DFT results

(100)-oriented GaAg3Sr surface in I4mm, 4.7 Å film by HSE -> average DOS within approximately ±0.2 eV of the Fermi level 0.457 states/eV per atom
Hf2S3Te in C2/m, sheet, 4 layers by rVV10 -> cleavage energy 0.40 J m-2
(100)-oriented GaInPSb surface in Pmm2, 14.7 Å film by GGA-PBEsol -> valence band maximum below the vacuum level 4.46 eV
Mg2BaS3 in Immm, neutral S antisite on the Mg site (SMg), 30-atom cell, from the pure elements by MACE-MPA-0 (machine-learned potential) -> defect formation enthalpy ΔHf 4.26 eV
Bi2CuCs5 in R-3m by GGA-PBEsol -> cell volume per atom 44.5 Å³/atom
(110)-oriented Pt4Fe surface in I4/m, 8.7 Å film by r²SCAN -> net spin moment 1.01 μB per atom
Ba2LaCu3O7 in P4mm, Br substituting for O (site 3 of 4), 1 in 28 by r²SCAN -> average DOS within approximately ±0.4 eV of the Fermi level 0.341 states/eV per atom
CrS2 in R3m by HISS -> electron effective mass m* 0.74 m0
La2RuPd in Fm-3m, (110) surface, 12.6 Å film by r2SCAN+SOC (remark: doubtful: it includes the strain energy of another functional's geometry) -> surface energy per unit area 0.88 J m-2
Zn2MgCd3Se5Te in Cm by GGA-PBEsol -> electron effective mass m* 0.08 m0
Al2Ga2AsSb3 in Pm by M11-L -> calculated largest gap near EF 0.967 eV, calculated energy separation between the highest filled and lowest empty states 0.967 eV
In4Al3P2As5 in P1 by r2SCAN+D3(BJ) -> calculated largest gap near EF 1.293 eV, calculated energy separation between the highest filled and lowest empty states 1.293 eV
(101)-oriented scheelite-type VLuO4 surface, 9.0 Å film by AM05 -> calculated Eg (direct) 3.096 eV [observed: VLuO4 (I41/amd): optical gap = 3.76 eV (at an unstated temperature, by optical absorption, on a single crystal)]
HfIn2MgO6 in R3, Si-on-In substitution (SiIn) (site 1 of 2), 1 in 8 by HSE (remark: doubtful: it includes the strain energy of another functional's geometry) -> substitution energy E_sub -0.25 eV
V4Nb2MoWTe16 in Amm2 by r2SCAN+rVV10 -> average DOS within approximately ±0.4 eV of the Fermi level 0.394 states/eV per atom, maximum atom-resolved spin moment 1.292 μB
ScRbF2Cl2 in P4/mmm by LDA -> arithmetic mean of the Voigt and Reuss shear moduli 27.12 GPa, Young's modulus E in the Hill approximation 69.56 GPa, C11 151.3 GPa, C12 16.20 GPa, C13 19.14 GPa, C33 84.42 GPa
Bi2STeI2, sheet by r²SCAN (remark: doubtful) -> electron affinity 4.66 eV
(10-10)-oriented Rh2Sr surface in P6_3/mmc, 14.0 Å film by r2SCAN-L -> average DOS within approximately ±0.2 eV of the Fermi level 1.136 states/eV per atom
(010)-oriented RhMo2Ta3 surface in Cmmm, 6.7 Å film by HSE -> average DOS within approximately ±0.2 eV of the Fermi level 0.666 states/eV per atom
(010)-oriented Cu5CoTi6 surface in Cmm2, 12.9 Å film by optPBE-vdW (remark: doubtful: it includes the strain energy of another functional's geometry) -> surface energy per unit area 1.75 J m-2
Hg4Po3Te in Pm-3m by PET-MAD-S 1.6 (machine-learned potential) -> cell volume per atom 29.9 Å³/atom
MgLiFrTe2 in I-4m2 by HISS -> calculated largest gap near EF 3.467 eV, calculated energy separation between the highest filled and lowest empty states 3.467 eV
TiZr5HfN7 in Cm, Cl-on-N substitution (ClN) (site 2 of 7), 1 in 21 by GGA-PBEsol -> substitution energy E_sub 2.72 eV
PdRbCsH2 in Cmcm by r²SCAN -> electron effective mass m* 0.40 m0